crystal  symmetry  case  functional  remark  result  experimental value
TiMn  P4/nmm  -  BEEF-vdW  doubtful: it relaxed to a cell whose proportions differ from the given one's by over 8%  E_form -0.1 eV per atom  -
rock-salt InP  Fm-3m  -1.5% biaxial strain in the (001) plane  PET-MAD-S 1.6 (machine-learned potential)  -  cell volume per atom 20 Å³ per atom  unstrained InP (F-43m): volume 25.41 Å³/atom (diffraction)
ordered ZnS0.25Se0.25Te0.5  C2/m  -  PBEsol  -  E_form -0.3 eV per atom  -
HfFe2Pd9  P4/mmm  +2% isotropic strain within the (110) plane  mTASK  -  N(E) within ~0.4 eV of E_F 0.478 states/eV per atom; electron spin polarization in an energy window around E_F -21.55 %; largest local magnetic moment (spin contribution) 3.802 μB  -
Ti2Ag  Cmmm  -  EAM (force field)  -  ΔE vs. I4/mmm order 13.14 meV/atom  -
Cr2GaN  R3m  opposite spins on successive (11-20) layers  vdW-DF-C09  doubtful: it includes the strain energy of another functional's geometry  energy relative to the FM-initialized state -37.36 meV per Cr atom  -
Ti2V3Rh  R-3m  -  SevenNet-0 (machine-learned potential)  -  cell volume per atom 15 Å³ per atom  -
NbSiSe  P4/nmm  -  rev-vdW-DF2  without LO-TO splitting  ω_max(Γ) 450 cm^-1  -
BeAg2GeSe4  Ama2  -  HSE06  -  calculated bandgap 0.0 eV  -
YPd4Cu2Si  R-3m  -  PET-OMat-S (machine-learned potential)  -  cell volume per atom 16 Å³ per atom  -
CoPtNi3Al5  P4mm  P4mm order with 9% unlike pairs  MACE-MPA-0 (machine-learned potential)  -  configurational energy relative to the ordered P4mm structure containing 18% unlike pairs 2.020 meV/atom  -
Sn3ZnS4  Pm-3m  -  PBEsol  -  cell volume per atom 22 Å³ per atom  -
CaC2  I4/mmm  -3.6% biaxial strain in the (110) plane, other dimensions held  PBEsol  without LO-TO splitting  ω_max(Γ) 1902 cm^-1  unstrained CaC2 (I4/mmm): highest zone-centre phonon 1860 cm⁻¹ (powder)
In4Al2PAs5  P3m1  -  GAM  -  C44 25.17 GPa; VRH Poisson's ratio 0.240; empirical-model Hv 4.605 GPa; speed of sound (longitudinal, polycrystalline) 4.406 km s⁻¹; S-wave velocity of the polycrystalline material 2.578 km s⁻¹; Debye temperature derived from elastic moduli 281.2 K  -
HgGaSSe  P63mc  -  rev-vdW-DF2  -  E_form -0.2 eV per atom  -
Mo3Al4  I4/mmm  -  PET-OMat-S (machine-learned potential)  -  incompressibility 154 GPa  -